hexagonal Ta4CN3(20-21) surface (space group P6_3/mmc)
functional: GGA-PBEsol
γ_surf: 2.97 J/m^2

orthorhombic Tl3Lu2AlCl18(001) surface (space group P2_12_12)
functional: r²SCAN
ionization potential (semilocal DFT): 8.67 eV
E_vac − E_CBM (semilocal DFT): 6.94 eV

trigonal Hf4Zr9N14 (space group P-3m1)
functional: r²SCAN
volumetric mass density: 8.82 g/cc
energy relative to competing phases: 61 meV per atom
cohesive energy per atom: 7.20 eV atom⁻¹
Fermi-level density of states: 0.21 per eV per atom

monoclinic Sc2Ti6C7 (space group C2/m), interstitial H atom (H_i)
functional: revTPSS
change in total magnetization of the cell upon insertion of one H atom: 0.00 Bohr magnetons

tetragonal BaCaY2F10 (space group I4/mmm)
functional: r²SCAN+rVV10
formation energy per atom: -4.43 eV atom⁻¹

Fe2MnSi (space group Fm-3m)
functional: r²SCAN
volumetric mass density: 7.50 g/cc
energy relative to competing phases: 85 meV per atom
cohesive energy per atom: 4.49 eV atom⁻¹
Fermi-level density of states: 0.58 per eV per atom

Heusler Cu2TiAl, elements: metals
functional: r²SCAN
lowest formation energy of an A_B + B_A antisite defect pair: 1.20 eV

Li6Cd2ZnSi3Se12 (space group Pc)
functional: HSE
calculated E_g: 3.59 eV

monoclinic LiY2AgTe4 (space group P2/m)
functional: r²SCAN+rVV10
bulk modulus K: 45 GPa

trigonal V2SiSe2 (space group P-3m1), nonmagnetic calculation
functional: r²SCAN
formation energy per atom: -0.44 eV atom⁻¹

tetragonal CsSr2Nb3O10 (space group P4/mmm)
functional: r²SCAN
formation energy per atom: -3.07 eV atom⁻¹

monoclinic MgCd2BeS4 (space group Pc)
functional: r²SCAN+rVV10
modulus of rigidity: 25 GPa
modulus of elasticity: 66 GPa

orthorhombic RaZrS3 (space group Pnma)
functional: DD-r²SCANH with spin-orbit coupling
excess of the smallest direct bandgap over the fundamental bandgap at the DD-r2SCANH level: 0.03 eV

trigonal Sc5Ta3B4C6 (space group P3m1)
functional: r²SCAN
modulus of rigidity: 175 GPa
modulus of elasticity: 415 GPa

orthorhombic La2TiO5(210) surface
functional: r²SCAN+U
γ_surf: 0.68 J/m^2

orthorhombic K2AgSb (space group Cmcm)
functional: r²SCAN+rVV10
formation energy per atom: -0.48 eV atom⁻¹

LaZr2RuSb (space group P4/nmm)
functional: r²SCAN
formation energy per atom: -0.81 eV atom⁻¹

cubic AgMg6ScS8 (space group Fm-3m)
functional: HSE
calculated E_g: 3.10 eV

CsCl-type MgPd (space group Pm-3m)
functional: r²SCAN
V/N: 15.7 Å3/atom
measured: volume = 15.78 Å³/atom (diffraction)

monoclinic GaVO4 (space group C2/m)
functional: GGA-PBEsol
formation energy per atom: -2.15 eV atom⁻¹

orthorhombic NbRh4Zn5(010) surface (space group Cmmm)
functional: learned potential, on a structure that it relaxed and DFT didn't
CO adsorption energy from a machine learning potential (structure relaxed with that potential, not DFT): -0.20 eV

orthorhombic CaCuGa (space group Pnma)
functional: r²SCAN
net magnetization: 0.00 Bohr magnetons per atom

tetragonal MnScN (space group P4/mmm), neutral N vacancy (VN), N-rich chemical potentials
functional: r²SCAN
defect formation enthalpy ΔH_f: 4.02 eV

trigonal HfTa2Co2CuInSn2 (space group P3m1)
functional: r²SCAN
formation energy per atom: -0.22 eV atom⁻¹